Calculations on Al2PSb (R3m) (at 4 GPa) with DFT (PBEsol) (remark: without LO-TO splitting) yield an ω_max(Γ) of 446 cm⁻¹.

Calculations on Pb2Hg3Cs2S8 (P-1) with MACE-MPA-0 (machine-learned potential) (remark: without LO-TO splitting) yield an ω_max(Γ) of 313 cm⁻¹.

With r2SCAN meta-GGA, we obtain for In2ZnSiO6 (R3) (remark: without LO-TO splitting) an ω_max(Γ) of 712 cm⁻¹.

With DFT (PBEsol), we obtain for CdZnI4 (P2221) (on the lattice of ZnCdAt4) (remark: without LO-TO splitting) an ω_max(Γ) of 184 cm⁻¹.

With DFT (PBEsol), we obtain for TiMo3Si2C6 (P3m1) (+1.5% uniaxial strain along [0001]) (remark: without LO-TO splitting) an ω_max(Γ) of 752 cm⁻¹.

Calculations on BiLiOSe (P4/nmm) (-0.75% biaxial strain in the (001) plane) with DFT (PBEsol) (remark: without LO-TO splitting) yield an ω_max(Γ) of 468 cm⁻¹.

Experimentally, TlBr (Pm-3m) has a zone-centre TO phonon of 43 cm⁻¹ (infrared reflectivity oscillator fit). With CHGNet 0.3.0 (machine-learned potential), we obtain for NaCl-type TlBr (remark: without LO-TO splitting) an ω_max(Γ) of 18 cm⁻¹.

With DFT (PBEsol), we obtain for Ba2CuZn (R3m) (at 4.5 GPa) (remark: without LO-TO splitting) an ω_max(Γ) of 174 cm⁻¹.

With DFT (PBEsol), we obtain for Sc2InN3 (I4/mmm) (at 10 GPa) (remark: without LO-TO splitting) an ω_max(Γ) of 602 cm⁻¹.

Calculations on Zn2SrO3 (Immm) with r²SCAN+D4 (remark: without LO-TO splitting) yield an ω_max(Γ) of 593 cm⁻¹.

With DFT (PBEsol), we obtain for PbCdSSe (P3m1) (remark: without LO-TO splitting) an ω_max(Γ) of 293 cm⁻¹.

Calculations on Mg4SSe3 (Pm-3m) (at 3 GPa) with DFT (PBEsol) (remark: without LO-TO splitting) yield an ω_max(Γ) of 268 cm⁻¹.

Calculations on PbCdRhIr (F-43m) with HSE06 hybrid DFT (remark: without LO-TO splitting) yield an ω_max(Γ) of 163 cm⁻¹.

Calculations on K2CsBr3 (Immm) (at 2 GPa) with DFT (PBEsol) (remark: without LO-TO splitting) yield an ω_max(Γ) of 144 cm⁻¹.

Calculations on PtNb4 (Fmmm) with r2SCAN meta-GGA (remark: without LO-TO splitting) yield an ω_max(Γ) of 207 cm⁻¹.

Calculations on CoI3 (R-3) (at 6 GPa) with DFT-LDA (remark: without LO-TO splitting) yield an ω_max(Γ) of 264 cm⁻¹.

With MACE-MPA-0 (machine-learned potential), we obtain for TiBaP2O8 (P-3m1) (remark: without LO-TO splitting) an ω_max(Γ) of 1129 cm⁻¹.

With HSE06 hybrid DFT, we obtain for Ti3GaB (Pm-3m) (remark: without LO-TO splitting) an ω_max(Γ) of 749 cm⁻¹.

When SrO (Fm-3m) is measured, the highest zone-centre phonon is 224 cm⁻¹. With DFT (PBEsol), we obtain for SrO (P42/mnm) (remark: without LO-TO splitting) an ω_max(Γ) of 436 cm⁻¹.

Calculations on Ga3AlAs2Bi2 (Cmm2) with DFT (PBEsol) (remark: without LO-TO splitting) yield an ω_max(Γ) of 318 cm⁻¹.

With r2SCAN meta-GGA, we obtain for AuB (I4/mmm) (on the lattice of PtB) (remark: without LO-TO splitting) an ω_max(Γ) of 1007 cm⁻¹.

With LDA+SOC, we obtain for InGa3As2Sb2 (Pmm2) (remark: without LO-TO splitting) an ω_max(Γ) of 244 cm⁻¹.

As measured, MgO (Fm-3m) has a highest zone-centre phonon of 396 cm⁻¹ (rocksalt, single crystal, 300 K, infrared spectroscopic ellipsometry). Calculations on MgO with DFT (PBEsol) (remark: without LO-TO splitting) yield an ω_max(Γ) of 388 cm⁻¹.

Calculations on SrSbBiO6 (P312) with DFT (PBEsol) (remark: without LO-TO splitting) yield an ω_max(Γ) of 618 cm⁻¹.